crystal & symmetry & case & experiment & method & remark & calculated band gap [eV] \\
\hline
rubidium chloride & P6$_{3}$/mmc & - & RbCl (Fm-3m): band gap = 8.3 eV & HSE06 hybrid DFT & - & 6.13 \\
SnClI & Pnma & - & - & SCAN0 & - & 4.00 \\
HfHgF$_{6}$ & R$\bar{3}$ & - & - & HSE06 hybrid DFT & - & 5.81 \\
PbSrBa & F$\bar{4}$3m & - & - & DFT-LDA & doubtful: the gap is so narrow that the bands may be crossed or inverted & 0.12 \\
Cu3AsSe3S & R3m & at 4 GPa & - & DFT (PBEsol) & - & 0.00 \\
BiNa$_{3}$Se$_{4}$ & I$\bar{4}$2m & - & - & HSE06 hybrid DFT & - & 1.74 \\
SnZr & P4/mmm & - & - & HSE06 hybrid DFT & - & 0.00 \\
NiAuSb$_{2}$ & P$\bar{3}$m1 & - & - & DFT (PBEsol) & - & 0.00 \\
AlGa$_{2}$Sb$_{3}$ & P31m & - & - & HSE06 hybrid DFT & - & 0.79 \\
AlZn$_{3}$ & I4/mmm & - & - & HISS & - & 0.00 \\
RuSi & P21/c & on the lattice of CoSi & unstrained RuSi (P213): band gap = 0.26 eV (electrical transport) & HSE12s & - & 0.00 \\
barium aluminum tantalate & P4/mmm & - & - & B3LYP & - & 2.53 \\